First-principles data

MgHF in F-43m, cubic
functional: DFT-LDA
volume per atom: 9.2 Å³/atom

magnesium titanium trioxide in R-3c, rhombohedral
functional: DFT (PBEsol)
heat of formation: -2.94 eV/atom
lab value: MgTiO3 (R-3): formation enthalpy -1570 kJ/mol (298 K, Kubaschewski's thermochemical tables)

H in I4/mmm, -1.2% uniaxial strain along [001]
functional: GW (G0W0@LDA)
calculated energy gap: 14.26 eV
lab value: unstrained H2 (P63/mmc): band gap 14.5 eV (vacuum-ultraviolet absorption)

lead monoselenide in Cmcm, orthorhombic, constrained to the PbS lattice
functional: r2SCAN+rVV10
calculated energy gap: 0.71 eV
lab value: unstrained PbSe (phase not stated): band gap 0.26 eV (direct, at L point)

Fe-Co-Cu compound Fe2CoCu in P2/m, monoclinic
functional: DFT (PBE)
heat of formation: 0.12 eV/atom

Ag2PdO2 (silver palladium oxide) in Immm, orthorhombic
functional: DFT (PBEsol)
calculated energy gap: 0.00 eV

CaMgOS in Pmmm, orthorhombic
functional: DFT (PBE)
heat of formation: -1.83 eV/atom

GeSi3 in R-3m, rhombohedral
functional: hybrid DFT (HSE06)
calculated minimum direct band gap: 0.974 eV

ScAl3O6 in R3, -1% biaxial strain in the (0001) plane
functional: rigid-ion Morse (force field)
elastic strain energy: 3.096 meV/atom
average in-plane normal stress (+ tensile, − compressive): -5.426 GPa

sinoite (disilicon dinitride oxide), ε = +3% along [010], all other strain components zero
functional: DFT (PBE)
elastic strain energy: 8.313 meV/atom
longitudinal stress in uniaxial tension (+) or compression (−): 7.687 GPa

AlIn3NSb3 in R3m, rhombohedral
functional: DFT (PBEsol)
heat of formation: 0.05 eV/atom

TiHfCN in P4/mmm, tetragonal, (001) biaxial strain, ε_∥ = +2%, ε_⊥ = 0
functional: PET-OMat-S (machine-learned potential)
lowest q = 0 optical phonon frequency ν_opt (minus sign if imaginary): 207.7 1/cm

WMoS4 (tungsten molybdenum sulfide) in P-6m2, hexagonal
functional: PET-OMAD-S+D3(BJ) (machine-learned potential)
volume per atom: 16.4 Å³/atom

Y3TaO7 (yttrium tantalum oxide) in Cmcm, orthorhombic, under biaxial strain of -1% in the (001) plane
functional: PET-OMat-S (machine-learned potential)
volume per atom: 13.3 Å³/atom
lab value: unstrained Y3TaO7 (C2221): volume 13.17 Å³/atom (diffraction)

BST 50/50 in P4/mmm, tetragonal, (100) biaxial strain, ε_∥ = +2.4%, ε_⊥ = 0
functional: DFT (PBE)
calculated minimum direct band gap: 1.851 eV
lab value: BaSrTi2O6 (alloy, Pm-3m): smallest direct gap 3.96 eV (film, optical transmittance)

Y3LuO6 (yttrium lutetium oxide) in Cm, monoclinic
functional: DFT (PBE)
volume per atom: 13.5 Å³/atom

Al2HfCN2 in I4/mmm, tetragonal
functional: SevenNet-l3i5 (machine-learned potential)
volume per atom: 10.2 Å³/atom

Nb-Ta compound NbTa3 in Cmmm, orthorhombic, constrained to the NbW3 lattice
functional: r2SCAN+SOC
DOS near E_F (about ±0.2 eV): 1.252 states/eV per atom
average Fermi velocity: 4.983 10⁵ m/s

SrMn4O9 (strontium manganese oxide) in Pmmn, orthorhombic
functional: PBE+U
largest on-site spin moment: 3.220 μ_B

Ta-W-Co compound TaWCo6 in P-6m2, hexagonal
functional: SevenNet-l3i5 (machine-learned potential)
heat of formation: -0.23 eV/atom

HfSn3O8 in P-42m
functional: DFT (r2SCAN)
lattice parameter along the a axis: 5.037 Å
lattice constant c: 5.356 Å
mass per unit volume: 8.098 g cm⁻³
average distance from each atom to its closest neighbor: 2.017 Å

HfNbCN in P3m1, trigonal
functional: PET-MAD-S 1.6 (machine-learned potential)
volume per atom: 11.4 Å³/atom

Mo3SnSe8 (molybdenum tin selenide) in P-6m2, hexagonal, constrained to the Mo3SnS8 lattice
functional: r2SCAN+rVV10
DOS near E_F (about ±0.4 eV): 0.186 states/eV per atom

MgPbO2 (magnesium lead oxide), two-dimensional crystal
functional: hybrid DFT (HSE06)
calculated minimum direct band gap: 4.216 eV